Task: estimate the PBEsol result for the point defect v_{Hf}⁰ (site 1 of 3) in ordered Hf0.75Zr0.25N (R3m, rhombohedral) (32 atoms per supercell).
Answer: electronic density of states near the Fermi level (within about 0.4 eV) 0.325 states/eV per atom

Task: estimate the HSE06 result for the (110) surface of Ta5Mo (P4/mmm) (6.9 Å film).
Answer: electronic density of states near the Fermi level (within about 0.2 eV) 0.957 states/eV per atom

Task: estimate the PBEsol result for the point defect v_{Te}⁰ (site 1 of 2) in ordered CdS0.4Te0.6 (Imm2, orthorhombic) (30 atoms per supercell).
Answer: calculated largest gap near E_F 0.805 eV and calculated energy gap between occupied and unoccupied states 0.805 eV

Q: What does r2SCAN give for the point defect v_{Sb}⁰ in Ca2MgSbBi (Cmc21, orthorhombic) (30 atoms per supercell)?
A: The calculated largest gap near E_F is 0.947 eV and the calculated energy gap between occupied and unoccupied states is 0.000 eV.

Task: estimate the HSE06 result for the point defect La_{i}⁰ in La3SnO2 (I4/mmm, tetragonal) (30 atoms per supercell).
Answer: electronic density of states near the Fermi level (within about 0.4 eV) 0.331 states/eV per atom

Q: What does r2SCAN give for the point defect Nb_{Ta} in TiTaGe (I4/mmm, tetragonal) (site fraction 1/10)?
A: The substitutional energy is -0.18 eV.

Task: estimate the r2SCAN result for the point defect Co_{Sc}⁰ in ScCo4Zn (F-43m, cubic) (24 atoms per supercell).
Answer: electronic density of states near the Fermi level (within about 0.4 eV) 0.891 states/eV per atom, degree of spin polarisation around E_F -60.14 %, net spin magnetisation per cell 27.32 μ_B and maximum site-projected spin moment 2.054 μ_B

Task: estimate the HSE12 result for the (110) surface of SrZrO3 (C2/c) (11.1 Å film) (remark: doubtful: it includes the strain energy of another functional's geometry).
Answer: surface energy γ 1.62 J/m2

Task: estimate the MACE-MPA-0+D3(BJ) (machine-learned potential) result for ordered In0.75Ga0.25Te0.625Se0.125S0.25 (Cm, monoclinic).
Answer: Hill shear modulus 12.02 GPa, Young's modulus E in the Hill approximation 30.77 GPa, highest phonon frequency at q = 0 for the cell used in the calculation 252.7 cm^-1, ΔH_mix relative to In3GaSe3S (R3m) and In3GaTe3S (R3m) 10.59 meV per atom and Poisson's ratio ν_H in the Hill approximation 0.280

Q: What does r²SCAN+SOC give for a neutral Si vacancy (site 3 of 4) in Ti3Mo2Si3 (Amm2) (32-atom cell, from the pure elements) (remark: doubtful: it includes the strain energy of another functional's geometry)?
A: The defect formation energy is 3.64 eV.

Q: What does HSE06 give for AgCuIn2Te2S2 (Fmm2, orthorhombic) (remark: doubtful: it includes the strain energy of another functional's geometry)?
A: The formation enthalpy is -0.45 eV atom⁻¹.

Q: What does mBEEF give for the point defect v_{Sb}⁰ (next to 10 Ti) in Ti10CuSb5 (C2, monoclinic) (32-atom cell, μ_i = μ_i(pure element)) (remark: doubtful: it includes the strain energy of another functional's geometry)?
A: The defect formation energy is 4.21 eV.

Task: estimate the PBEsol result for Fe substituting for Ir in Mg3TaIr4 (P4/mmm) (1 in 16).
Answer: cell length a 4.377 Å, lattice parameter c 6.195 Å, average nearest-neighbor distance at the 8-coordinate dopant site 2.671 Å and lattice volume change on a per-atom basis -0.296 %

Q: What does r²SCAN+SOC give for Mo substituting for Hf in HfZr3N2 (Cmmm) (1 in 4)?
A: The substitutional energy is 1.55 eV.

Task: estimate the SCAN+rVV10 result for the point defect Rh_{Ti} (8-fold site) in Ti5Sn3 (P63/mcm, hexagonal) (site fraction 1/20).
Answer: electronic density of states near the Fermi level (within about 0.4 eV) 0.885 states/eV per atom

Q: What does HSE06 give for Hf2ZrN4 (Cmcm)?
A: The formation enthalpy is -1.82 eV atom⁻¹.

Task: estimate the SCAN result for TaTe4 (P4/mcc, tetragonal).
Answer: cell volume per atom 29.6 Å³/atom
In the lab, TaTe4 (P4cc) shows a volume of 28.89 Å³/atom (diffraction).

Q: What does optB88-vdW give for Sc4GeAs2Se (P2/m, monoclinic)?
A: The electronic density of states near the Fermi level (within about 0.4 eV) is 0.233 states/eV per atom.

Q: What does PBEsol give for RuCo4Ni2 (I4mm, tetragonal)?
A: The cell volume per atom is 10.8 Å³/atom.

Task: estimate the PBEsol result for Hf2MnPd9 (P4/mmm).
Answer: electronic density of states near the Fermi level (within about 0.4 eV) 0.493 states/eV per atom, degree of spin polarisation around E_F 15.80 % and maximum site-projected spin moment 4.015 μ_B

Q: What does HSE06 give for a sheet of GeSb2Te4?
A: The calculated largest gap near E_F is 0.552 eV and the calculated energy gap between occupied and unoccupied states is 0.552 eV.

Task: estimate the AM05 result for TaNbCAs (P-6m2, hexagonal).
Answer: electronic density of states near the Fermi level (within about 0.4 eV) 0.342 states/eV per atom

Task: estimate the r2SCAN result for the point defect Ag_{Cu} in SrNiCuSi (P-6m2, hexagonal) (site fraction 1/8).
Answer: cell length a 4.084 Å, lattice parameter c 10.59 Å, average nearest-neighbor distance at the 6-coordinate dopant site 2.559 Å and lattice volume change on a per-atom basis 1.225 %

Q: What does SevenNet-0 (machine-learned potential) give for the (010) surface of La2Co2Ge2N (C2/m) (3.9 Å film)?
A: The surface energy γ is 0.99 J/m2.

Task: estimate the HSE06 result for Mg2RuH6 (Fm-3m, cubic).
Answer: formation enthalpy -0.44 eV atom⁻¹

Task: estimate the MS-B86bl result for WV2O6 (P42/mnm).
Answer: electronic density of states near the Fermi level (within about 0.4 eV) 0.335 states/eV per atom, degree of spin polarisation around E_F 86.70 % and maximum site-projected spin moment 1.701 μ_B
Experiment gives it an ordered moment of 0.9 μB (for V, neutron powder diffraction).

Q: What does LDA give for Ag2Al (Cm, monoclinic)?
A: The electronic density of states near the Fermi level (within about 0.4 eV) is 0.273 states/eV per atom.

Q: What does HSEsol give for La5Ag3(110) surface (P4/mmm, tetragonal) (8.0 Å thick layer)?
A: The electronic density of states near the Fermi level (within about 0.2 eV) is 0.764 states/eV per atom.

Q: What does r2SCAN give for a neutral Cd interstitial in Cd2Zn4S5Se (Cm) (36-atom cell, from the pure elements)?
A: The defect formation energy is 3.47 eV.

Q: What does HSE06 give for MgBi2O4(010) surface (C2/m, monoclinic) (5.0 Å thick layer)?
A: The surface energy γ is 0.94 J/m2.

Task: estimate the r2SCAN result for the point defect Si_{Al} in CsAlF4 (P-62m, hexagonal) (site fraction 1/6) (remark: doubtful).
Answer: net spin magnetisation per cell 0.333 μ_B and maximum site-projected spin moment 0.007 μ_B

Q: What does r²SCAN+rVV10 give for ordered Ge0.75Si0.25C (P-6m2, hexagonal)?
A: The calculated largest gap near E_F is 1.734 eV and the calculated energy gap between occupied and unoccupied states is 1.734 eV.